DFT results

Crystal; Symmetry; Case; experiment; Method; Remark; Result
Zn2PCl; P3m1; (0001)-plane biaxial strain: +3%, cell clamped out of plane; -; PBE+D3; -; "strain energy 15.85 meV/atom; mean in-plane stress (negative in compression) 3.721 GPa"
SnGaFe6; P-6m2; opposite spins on successive (0001) layers; -; PBEsol; -; "density of states within about 0.2 eV of the Fermi energy 1.139 states/eV per atom; spin polarization P close to the Fermi level -0.08 %; highest spin moment of any atom 1.897 μB; ΔE relative to the FM-initialized calculation 153.9 meV per Fe atom"
SnHfO4; P21212; -; -; PBE; doubtful: it includes the strain energy of another functional's geometry; formation energy -2.52 eV per atom
LiBr; P63/mmc; -; LiBr (Fm-3m): formation enthalpy -83.7 kcal/mol (single crystal, 298 K); PET-OMAD-S+D3(BJ) (machine-learned potential); -; formation energy -1.79 eV per atom
InNO4; P3121; -; -; MS2; doubtful; reciprocal of the direction-averaged inverse hole effective mass 7.229 m0
Cd3B2Ge3C2; P-6m2; at p = 3 GPa; -; SCAN; -; density of states within about 0.2 eV of the Fermi energy 0.311 states/eV per atom
Pt2LaB; P6222; -; a = 5.522, c = 7.898 Å (diffraction); PBE; -; "a 5.564 Å; unit-cell edge length c 8.015 Å; D_calc 12.52 g/cc; avg. NN distance rNN 2.374 Å"
AuCoTe4; P21/c; -; -; PBEsol; doubtful; formation energy -0.14 eV per atom
Co8MoNb2Ti; P-4m2; biaxial ε∥ = +1%, (100) plane; -; PET-OMat-S (machine-learned potential); -; volume per atom 12.5 Å^3/atom
Ni2PtPd2Fe5; P4mm; -; -; PBEsol; -; theoretical band gap 0.00 eV
SnVSe4; P-3m1; -; -; PBEsol; -; "density of states within about 0.2 eV of the Fermi energy 0.433 states/eV per atom; spin polarization P close to the Fermi level 67.59 %; highest spin moment of any atom 1.247 μB"
Pb2GeSe3; P-3m1; P-3m1 order with 33% unlike pairs; -; MS2; doubtful: so small a gap may close between the k-points; theoretical band gap 0.08 eV
Mg2SnSiO6; R3; on the lattice of Mg2GeSiO6; -; HSE03; -; theoretical band gap 5.67 eV
In2Ag2NF; P4mm; at p = 10 GPa; -; r2SCAN; -; volume per atom 15.1 Å^3/atom
PbSi6C7; I-4m2; -; -; PBE; -; "D_calc 4.757 g/cc; avg. NN distance rNN 1.930 Å; a 3.177 Å; unit-cell edge length c 31.80 Å; average distance from the Pb site to its 4 nearest neighbors 2.221 Å"
CdMg2O3; Immm; biaxial ε∥ = +1.5%, (001) plane; -; optB88-vdW; -; electron effective mass m* 0.25 m0
Cu2AgCo; P2; -; -; PBE; -; "density of states within about 0.2 eV of the Fermi energy 0.829 states/eV per atom; spin polarization P close to the Fermi level -63.63 %; highest spin moment of any atom 1.741 μB"
CrLi5Si2O8; C2; -; -; PBE+U; -; net magnetic moment μ 0.19 Bohr magnetons per atom
ZrHf3O8; P-42m; biaxial ε∥ = +1%, (001) plane; -; PBEsol; -; out-of-plane strain ε⊥ for the (001) orientation -0.403 %
Al2GaInO6; R3; at p = 7.5 GPa; -; PBEsol; -; electron effective mass m* 0.32 m0
moschelite (HgI); -; uniaxial [100] strain of -0.75%; -; rev-vdW-DF2; -; electron effective mass m* 0.18 m0
ZnPbSe2; R-3m; -; -; PBE; doubtful: it includes the strain energy of another functional's geometry; formation energy -0.43 eV per atom
WO3; Pm-3m; uniaxial [001] strain of -4.5%; unstrained WO3 (P21/c): electron mass 0.9 m_e (298 K, approximate value); PBEsol; doubtful; electron effective mass m* 0.23 m0
β-SnS; Cmcm; -; SnS (Pnma): volume 24.19 Å³/atom (diffraction); rev-vdW-DF2; -; volume per atom 24.1 Å^3/atom